Calculated properties

## In$_{3}$Ge$_{2}$ (P321), spin polarization neglected
r²SCAN results
formation energy per atom: 0.0 eV atom⁻¹

## Mn$_{2}$Pd (Immm)
r²SCAN results
formation energy per atom: -0.4 eV atom⁻¹

## CaRu$_{2}$Se$_{5}$ (P2$_{1}$/m)
r²SCAN results
formation energy per atom: -0.7 eV atom⁻¹

## Ba3Sn3Bi4 (C2/m)
r²SCAN results
formation energy per atom: -0.6 eV atom⁻¹

## PtWSe$_{3}$ (P2$_{1}$)
r2SCAN+rVV10 results
formation energy per atom: -0.3 eV atom⁻¹

## ZrNb$_{2}$O$_{7}$ (C2/c)
r2SCAN+rVV10 results
formation energy per atom: -3.2 eV atom⁻¹

## Na$_{3}$Y$_{2}$TiSe$_{6}$ (P$\bar{3}$m1)
r²SCAN results
formation energy per atom: -1.8 eV atom⁻¹

## TcTe$_{2}$O$_{6}$ (P4bm)
r²SCAN results
formation energy per atom: -1.2 eV atom⁻¹

## Hf$_{2}$Ti$_{3}$Co$_{8}$Sn$_{3}$ (Pm$\bar{3}$m)
r²SCAN results
formation energy per atom: -0.4 eV atom⁻¹

## Hg$_{2}$ZnO$_{3}$ (P6$_{3}$/mmc)
r2SCAN+rVV10 results
formation energy per atom: -0.7 eV atom⁻¹

## SrW$_{2}$O$_{7}$ (P$\bar{1}$)
r²SCAN results
formation energy per atom: -2.6 eV atom⁻¹

## BaBiZnF$_{7}$ (P2$_{1}$/c)
r²SCAN results
formation energy per atom: -3.0 eV atom⁻¹

## NiFe$_{2}$O$_{4}$ (C2/m)
r2SCAN+U results
formation energy per atom: -1.5 eV atom⁻¹
measured: NiFe2O4 (Fd-3m): formation enthalpy = -1084 kJ/mol, or -1.6057 eV/atom (298 K)

## LaYIrO$_{5}$ (C2/m), spin polarization neglected
r²SCAN results
formation energy per atom: -2.6 eV atom⁻¹

## BaCl$_{2}$ (P$\bar{6}$2m)
r2SCAN+rVV10 results
formation energy per atom: -3.0 eV atom⁻¹
measured: BaCl2 (Pnma): formation enthalpy = -858.5 kJ/mol (298 K, experimental value from the JANAF tables)

## Au2ZnGa3 (P4/nmm)
r²SCAN results
formation energy per atom: -0.2 eV atom⁻¹

## LaTi$_{3}$O$_{6}$ (C2/c)
r2SCAN+U results
formation energy per atom: -3.3 eV atom⁻¹

## Mn7W2N9 (C2)
r²SCAN results
formation energy per atom: -0.6 eV atom⁻¹

## CaMn$_{2}$GeN$_{4}$ (Cmcm)
r²SCAN results
formation energy per atom: -0.5 eV atom⁻¹

## Zn$_{2}$InN (P3m1)
r²SCAN results
formation energy per atom: 0.2 eV atom⁻¹

## NiCo$_{3}$S$_{4}$ (R$\bar{3}$m)
r2SCAN+rVV10 results
formation energy per atom: -0.4 eV atom⁻¹

## La$_{3}$Ti$_{4}$N$_{8}$ (I4/mmm)
r²SCAN results
formation energy per atom: -1.7 eV atom⁻¹

## Cu$_{2}$Mn$_{2}$WTe$_{6}$ (P$\bar{4}$2$_{1}$m)
r2SCAN+rVV10 results
formation energy per atom: -0.2 eV atom⁻¹

## Li2BeCl4 (Fddd)
r²SCAN results
formation energy per atom: -1.9 eV atom⁻¹
measured: Li2BeCl4 (phase not stated): formation enthalpy = -1.9544 eV/atom (298 K)

## MoMnSb$_{2}$ (Cm)
r2SCAN+rVV10 results
formation energy per atom: -0.1 eV atom⁻¹

## Y$_{2}$Mn$_{2}$Te$_{5}$ (Cm)
r2SCAN+rVV10 results
formation energy per atom: -1.2 eV atom⁻¹

## Li4InO2 (Immm)
r²SCAN results
formation energy per atom: -1.6 eV atom⁻¹

## ZnAl2Se4 (Imma)
r²SCAN results
formation energy per atom: -0.8 eV atom⁻¹

## Cd3TeO5 (P3121)
r2SCAN+rVV10 results
formation energy per atom: -1.3 eV atom⁻¹

## CaRuInGe$_{2}$ (P2$_{1}$/m)
r²SCAN results
formation energy per atom: -0.4 eV atom⁻¹

## ordered In$_{0.5}$Ga$_{0.5}$O (P2$_{1}$/m)
r²SCAN results
formation energy per atom: -1.7 eV atom⁻¹

## CuZn$_{2}$GaS$_{4}$ (P222$_{1}$), spin polarization neglected
r2SCAN+rVV10 results
formation energy per atom: -0.8 eV atom⁻¹